CaGeHgSb2 [P-6m2]
functional: r2SCAN
DOS near E_F (about ±0.2 eV): 0.557 states/eV per atom

ordered Mg0.5Zn0.5GeSb2 [I-4]
functional: MACE-MPA-0 (machine-learned potential)
lowest ω_opt(Γ) (< 0 if imaginary): 36.03 cm^-1

HfSi3C2Ge2 [Pm]
functional: PBE
ΔE_f: 0.01 eV/atom

NbS4V [Cmmm], +2% biaxial strain parallel to (001)
functional: MACE-MPA-0 (machine-learned potential)
total energy per atom referenced to zero strain: 6.906 meV/atom
mean biaxial stress (tension positive): 2.833 GPa

AgLuO12V4 [P-1]
functional: MACE-MPA-0 (machine-learned potential)
average volume per atom: 15.8 Å3/atom

CdZn3S2Te2 [Cmm2], P2 order
functional: Stillinger-Weber (force field)
average volume per atom: 25.3 Å3/atom

InN3Sc2 [P-3m1], -1% biaxial strain parallel to (10-10)
functional: r2SCAN+D3(BJ)
remark: doubtful
m_e*: 0.56 m₀

lacunar spinel AlMo4S8 [F-43m]
functional: LDA
net spin moment: 0.00 μB/atom

beta-copper(I) chloride, ε = +1.6% along [1-100], all other strain components zero
functional: RPBE
m_e*: 0.25 m₀
experiment: unstrained CuCl (F-43m): electron mass = 0.5 m_e (quoted handbook value)

silicon-XII, under 5 GPa
functional: SCC-DFTB (tight binding)
lowest ω_opt(Γ) (< 0 if imaginary): 128.6 cm^-1

breithauptite (nickel antimonide) [P6_3/mmc]
functional: rSCAN
average volume per atom: 17.1 Å3/atom
experiment: volume = 17.28 Å³/atom (diffraction)

Fe8PtNi3 [P-3m1], +0.75% uniaxial strain along [0001]
functional: PBEsol
calculated band gap E_g: 0.00 eV

HfSSe3Ta [P3m1], in the unit cell of HfVSSe3
functional: PBE
DOS near E_F (about ±0.4 eV): 0.333 states/eV per atom

Ge3Si5Sn4 [Cm]
functional: AM05
DOS near E_F (about ±0.4 eV): 0.063 states/eV per atom

TaNbC [P3m1], P3m1 order with 10% unlike pairs
functional: PBEsol
remark: doubtful: it includes the strain energy of another functional's geometry
relative energy vs. the P3m1 ordering with 40% heteroatomic pairs: 1.942 meV/atom

BBe2F2KO3 [R32], geometry optimized from trigonal R32
functional: PBEsol
remark: without LO-TO splitting
highest Γ-point phonon frequency: 1298 cm^-1

MgZn2SSe2 [P-3m1]
functional: PBE
average volume per atom: 18.9 Å3/atom

In2GaAlO6 [R3]
functional: PBE
lowest ω_opt(Γ) (< 0 if imaginary): 134.7 cm^-1

SnGeSb4S8 [Cm]
functional: LDA
remark: doubtful: it includes the strain energy of another functional's geometry
ΔE_f: -0.28 eV/atom

InN6Y5 [C2/m]
functional: PET-MAD-S 1.6 (machine-learned potential)
lowest ω_opt(Γ) (< 0 if imaginary): 100.8 cm^-1

WMoS4 [P-6m2]
functional: PBE+D3(BJ)
static dielectric constant ε_0: 12.3

ordered AlAs0.5Sb0.5 [P-4m2]
functional: RPBE
C13: 37.57 GPa
C33: 85.86 GPa
C44: 41.36 GPa
Poisson's ratio from the Hill-averaged bulk and shear moduli: 0.242
hardness (Vickers, empirical estimate): 5.047 GPa
polycrystalline P-wave velocity: 5.093 km s⁻¹

AlAs2BGa2N2 [P3m1]
functional: PBE
DOS near E_F (about ±0.2 eV): 0.092 states/eV per atom

bismuth oxyselenide [I4/mmm], ε = +4.5% along [001], all other strain components zero
functional: GW (G₀W₀@PBE)
calculated lowest direct band-gap energy E_dir: 1.993 eV

MnP-type FeP [Pnma], +4.5% shear strain between [100] and [001]
functional: PBEsol
DOS near E_F (about ±0.2 eV): 0.295 states/eV per atom
maximum local spin moment: 0.577 μ_B
total energy per atom referenced to zero strain: 11.19 meV/atom
shear stress τ: 7.267 GPa
experiment: unstrained FeP (Pnma): ordered moment = 0.46 μB (for Fe, 4.2 K, Fe I site)

TiRu2Ir [P4/mmm]
functional: PBEsol
ΔE_f: -0.12 eV/atom

BrGe2P, nanosheet, +2.4% equibiaxial in-plane strain
functional: PBEsol
electron affinity χ: 4.67 eV

Co3Cu [P-6m2], strained +1.12% in shear between [1-100] and [0001]
functional: MACE-MPA-0 (machine-learned potential)
total energy per atom referenced to zero strain: 0.265 meV/atom
shear stress τ: 0.676 GPa

ordered Cd0.5Zn0.5O [P3m1]
functional: PET-OMat-S+D3(BJ) (machine-learned potential)
isotropic shear modulus μ (Hill approximation): 24.76 GPa
polycrystalline Young's modulus (Hill): 69.08 GPa
C11: 137.8 GPa
C12: 85.59 GPa
C13: 91.34 GPa
C33: 186.9 GPa

CoFeNiPd [Pmmm], strained +2.4% in shear between [001] and [100]
functional: PBE
DOS near E_F (about ±0.2 eV): 0.670 states/eV per atom
DOS spin polarization near E_F: -58.41 %
maximum local spin moment: 2.897 μ_B
total energy per atom referenced to zero strain: 2.748 meV/atom
shear stress τ: 2.943 GPa

η2-AlCu [C2/m]
functional: SevenNet-0 (machine-learned potential)
relative energy vs. the P-1 polymorph: 0.00 meV/atom

ordered Ta1.5Nb0.5O5 [Pm], +1.6% biaxial strain parallel to (001)
functional: vdW-DF-C09
remark: doubtful
directionally averaged hole effective mass (harmonic mean): 2.088 m₀